{"compound": "KBaAs", "space_group": "P-62m", "method": "PET-OMat-S (machine-learned potential)", "modulus of rigidity (Hill average) [GPa]": 12.35, "VRH Young's modulus [GPa]": 31.65, "elastic stiffness constant C11 [GPa]": 38.52, "elastic stiffness constant C12 [GPa]": 19.79, "elastic stiffness constant C13 [GPa]": 13.09, "elastic stiffness constant C33 [GPa]": 47.79}
{"compound": "In2Ga3As4Sb", "space_group": "I-4m2", "method": "WC", "remark": "doubtful: it includes the strain energy of another functional's geometry", "formation enthalpy [eV per atom]": -0.21}
{"compound": "C6H6N2O2Te", "space_group": "P-1", "method": "r²SCAN+rVV10", "electron effective mass m* [m₀]": 2.04}
{"compound": "La4SnPTe2", "space_group": "P2/m", "method": "DFT-r2SCAN", "ρ_calc [g/cm3]": 5.998, "average nearest-neighbor distance ⟨dNN⟩ [Å]": 3.147, "unit-cell edge length a [Å]": 7.837, "b [Å]": 4.521, "c [Å]": 7.948, "lattice angle β of the conventional cell [degrees]": 109.2}
{"compound": "Ca2Sb2O7", "space_group": "P21", "method": "DFT-PBEsol", "modulus of rigidity (Hill average) [GPa]": 44.75, "VRH Young's modulus [GPa]": 117.6, "VRH Poisson's ratio": 0.314, "polycrystalline longitudinal sound velocity [km s⁻¹]": 5.681, "transverse wave speed cT in a polycrystalline solid [km s⁻¹]": 2.956, "elastic Debye temperature θD [K]": 420.5}
{"compound": "Ba2AgIn2O6", "space_group": "C2/m", "method": "SevenNet-l3i5 (machine-learned potential)", "remark": "without LO-TO splitting", "highest-frequency Γ mode without LO–TO splitting [1/cm]": 550}
{"compound": "HfTi2Te6", "space_group": "P-31m", "system": "+2.4% biaxial strain in the (0001) plane, other dimensions held", "method": "HSE06+D3(BJ)", "remark": "doubtful: the average over energy may be far from the value at the Fermi level itself, and can even change the other way", "density of states N(E) averaged over approximately EF ± 0.2 eV [states/eV per atom]": 0.199}
{"compound": "hexagonal SrNiO3", "system": "uniaxial strain ε = +3% along [1-100]", "method": "DFT-r2SCAN", "theoretical bandgap energy [eV]": 1.68}
{"compound": "W2Rh2CoAl5", "space_group": "P1", "system": "P1 site ordering", "method": "r²SCAN+rVV10", "remark": "doubtful: it includes the strain energy of another functional's geometry", "formation enthalpy [eV per atom]": -0.46}
{"compound": "CuAl", "space_group": "Pm-3m", "method": "RPA@r²SCAN", "formation enthalpy [eV per atom]": -0.12, "measured": "CuAl (C2/m): formation enthalpy = -9.8 kcal/mol (298 K)"}
{"compound": "MnFe6Ge6", "space_group": "P6/mmm", "system": "uniaxial strain ε = -1% along [11-20]", "method": "DFT-PBEsol", "atomic volume [Å^3/atom]": 12.7}
{"compound": "Ca2RuAsO6", "space_group": "C2/m", "method": "DFT-PBEsol", "net magnetic moment μ [μ_B/atom]": 0.09}
{"compound": "Ag2MoBr6", "space_group": "R-3", "method": "SCAN+rVV10", "net magnetic moment μ [μ_B/atom]": 0.22}
{"compound": "In4SiS3", "space_group": "P2/c", "method": "DFT-r2SCAN", "ρ_calc [g/cm3]": 5.485, "average nearest-neighbor distance ⟨dNN⟩ [Å]": 2.721, "unit-cell edge length a [Å]": 6.786, "b [Å]": 8.049, "c [Å]": 6.838, "lattice angle β of the conventional cell [degrees]": 108.9}
{"compound": "Ti2Au3", "space_group": "Cmcm", "method": "DFT-r2SCAN", "atomic volume [Å^3/atom]": 16.9}
{"compound": "Zr2Mo2CrC5", "space_group": "R3m", "method": "DFT-r2SCAN", "net magnetic moment μ [μ_B/atom]": 0.20}
{"compound": "LaCuOTe", "space_group": "P4/nmm", "method": "r²SCAN+D4", "atomic volume [Å^3/atom]": 20.2}
{"compound": "MgVO3", "space_group": "Cmcm", "method": "MACE-MPA-0 (machine-learned potential)", "atomic volume [Å^3/atom]": 14.6, "measured": "MgVO3 (Cmmm): volume = 13.88 Å³/atom (diffraction)"}
{"compound": "Sc4TiMnPt6", "space_group": "P-3m1", "method": "BEEF-vdW", "remark": "doubtful: it includes the strain energy of another functional's geometry", "formation enthalpy [eV per atom]": -0.92}
{"compound": "Li2SnBr6", "space_group": "P-31m", "method": "vdW-DF", "wavenumber of the lowest-lying optical phonon at the Brillouin zone centre (negative if imaginary) [1/cm]": 53.35}
{"compound": "OsO4", "space_group": "I-42m", "system": "1 GPa", "method": "rev-vdW-DF2", "atomic volume [Å^3/atom]": 15.0, "measured": "OsO4 (C2) at ambient pressure: volume = 16.43 Å³/atom (diffraction)"}
{"compound": "DyCoGa5", "space_group": "P4/mmm", "method": "DFT-PBEsol", "density of states N(E) averaged over approximately EF ± 0.2 eV [states/eV per atom]": 0.964, "spin polarization around the Fermi energy [%]": -70.01, "maximum site-projected spin moment [μ_B]": 4.636}
{"compound": "Mn3Ru4Zn", "space_group": "R-3m", "method": "PET-OMat-S (machine-learned potential)", "compression modulus [GPa]": 193}
{"compound": "VPO5", "space_group": "P4/nmm", "system": "initial structure: P4/n", "method": "DFT-HSE06", "remark": "doubtful: it relaxed to a cell whose proportions differ from the given one's by over 8%", "formation enthalpy [eV per atom]": -2.37, "measured": "VPO5 (phase not stated): formation enthalpy = -1658.5 kJ/mol (298 K)"}